PBEsol run on PuH2 in Fm-3m, neutral C interstitial, 24-atom cell (remark: not the ground state) finished: maximum atomic displacement in the host lattice = 0.143 angstrom
HSE06 run on Ga8Te3Se5, point defect As_Se (site 1 of 5) in a sheet, 6.67% As-doped finished: theoretical widest gap in the density of states around EF = 1.402 eV, theoretical E_LUMO − E_HOMO = 0.786 eV, total magnetization of the cell = 1 μ_B, maximum site-projected spin moment = 0.265 μ_B
r2SCAN+D3(BJ)-ATM run on AlGa2YN4 in Pmm2, neutral point defect Al_Y, 32 atoms/cell finished: theoretical widest gap in the density of states around EF = 2.142 eV, theoretical E_LUMO − E_HOMO = 2.142 eV
HSE06 run on 4H-SiC in P63mc, Mn substituting for Si (site 2 of 2), 1 in 16 (remark: doubtful: it includes the strain energy of another functional's geometry) finished: substitutional energy = 3.69 eV
Tersoff (force field) run on Si5C3 in P3m1, (11-20) surface, 4.8 Å film finished: surface energy = 1.64 J m⁻²
r²SCAN run on InAl5P2Bi3As in P1 finished: electron effective mass m* = 0.07 m₀
PBEsol run on ZnHgSe2 in Cm finished: incompressibility = 57 GPa
PBEsol run on MoMgF5 in C2/c, neutral point defect V_Mg, 28-atom host supercell, chemical potentials taken from the elemental phases (remark: not the ground state) finished: energy of formation = 3.93 eV
WC run on InGaS2 in C2/c finished: incompressibility = 25 GPa
HSE06 run on Ir2Rh3Co5 in P3m1, Fe substituting for Co (site 3 of 5), 20% Fe (remark: doubtful: the cell isn't fully relaxed) finished: density of states within about 0.4 eV of the Fermi energy = 0.532 states/eV per atom, spin polarization around the Fermi energy = -10.54 %, total magnetization of the cell = 15.15 μ_B, maximum site-projected spin moment = 3.312 μ_B
BEEF-vdW run on Al2RhFe in P4/mmm, (110) surface plane, thickness t = 8.2 Å (remark: doubtful: it includes the strain energy of another functional's geometry) finished: surface energy = 2.21 J m⁻²
HSE06 run on SrIn2O4 (strontium indate) in Fd-3m finished: modulus of rigidity (Hill average) = 34.85 GPa, Hill Young's modulus EH = 96.03 GPa, second-order elastic constant C11 = 152.7 GPa, second-order elastic constant C12 = 119.8 GPa, second-order elastic constant C44 = 57.31 GPa, Voigt-Reuss-Hill Poisson ratio ν_VRH = 0.378
LDA run on Ni2MgSi2, thin film exposing the (100) face, slab thickness of about 11 Å, surface indexed in the ordered cell finished: theoretical bandgap = 0.00 eV
r2SCAN+D3(BJ)+SOC run on Cu2YMg in Fm-3m finished: density of states within about 0.2 eV of the Fermi energy = 0.724 states/eV per atom, mean magnitude of the group velocity on the Fermi surface = 4.839 10⁵ m/s
vdW-DF-C09 run on ZnSrBaAs2 in Cmc2_1, neutral point defect V_As (6-fold site), 30-atom host supercell, chemical potentials taken from the elemental phases (remark: doubtful: it includes the strain energy of another functional's geometry) finished: energy of formation = 3.34 eV
rVV10 run on TiHf3Se8 in P2/m, freestanding sheet, 1L nanosheet finished: theoretical bandgap = 0.16 eV
PBEsol run on AgNbHf in P4/nmm (remark: without LO-TO splitting) finished: highest optical phonon frequency at Γ = 234 cm⁻¹
HSE06 run on Na3Fr2Br5 in C2/m, (010) surface plane, thickness t = 9.3 Å finished: average nearest-neighbour interatomic distance = 2.976 angstrom, slab thickness d between the centres of the outermost atoms = 7.681 angstrom, shortest interatomic contact = 2.763 angstrom
PBEsol run on Al4P2BiAs in I-4 finished: incompressibility = 70 GPa
HSE06 run on Fe2PbP4O14 in P-1 (remark: not the ground state) finished: a = 4.843 angstrom, unit-cell parameter b = 7.119 angstrom, c-axis length = 7.943 angstrom [experiment: a = 4.785, b = 7.097, c = 7.851 Å (single crystal, 298 K, single-crystal X-ray diffraction, on the paper's own axes)]
LDA run on Zr2N2Te in P6_3/mmc finished: density of states within about 0.2 eV of the Fermi energy = 0.126 states/eV per atom
N12 run on AlGa2As2Sb in P3m1, point defect Te_As (site 1 of 4), 1 out of 12 (remark: doubtful) finished: substitutional energy = 0.59 eV
LDA run on CaSr2I6, neutral point defect V_Ca in a sheet, 45 atoms/cell finished: E_vac − E_VBM = 6.45 eV
r²SCAN run on Co2Fe7 in P-3m1, (10-10) surface plane, thickness t = 3.4 Å finished: density of states within about 0.2 eV of the Fermi energy = 0.654 states/eV per atom, spin polarization around the Fermi energy = -66.14 %, maximum site-projected spin moment = 3.101 μ_B
HSE06 run on Cr2FeSrO8 in P-3 finished: density of states within about 0.4 eV of the Fermi energy = 0.190 states/eV per atom, spin polarization around the Fermi energy = -100 %, maximum site-projected spin moment = 4.003 μ_B
PBEsol run on Ga2Ir2Fe2TiHf in P-4m2 finished: a = 4.255 angstrom, c-axis length = 6.042 angstrom
HISS run on Ba3MgY3Se8 in R-3m, neutral Se interstitial, 30-atom cell finished: density of states within about 0.4 eV of the Fermi energy = 0.221 states/eV per atom
PBEsol run on Ni2AuZn in Pmmn, (100) surface, 6.4 Å film finished: vacuum work function = 5.07 eV
PBEsol run on Mg2SrN2 in P4mm, neutral point defect V_Sr, 30 atoms/cell finished: total magnetization of the cell = 1.999 μ_B, maximum site-projected spin moment = 0.193 μ_B
r2SCAN+rVV10 run on Mo3Nb2 in R-3m, (10-11) surface plane, thickness t = 11.2 Å finished: surface energy = 3.50 J m⁻²
vdW-DF2 run on Ag4BaAs2 in P4_2/mnm, (001) surface plane, thickness t = 6.4 Å finished: density of states within about 0.2 eV of the Fermi energy = 0.317 states/eV per atom
PBEsol+DMFT run on geikielite (magnesium titanate) in R-3 finished: theoretical bandgap = 4.88 eV [experiment: band gap = 3.7 eV (298 K)]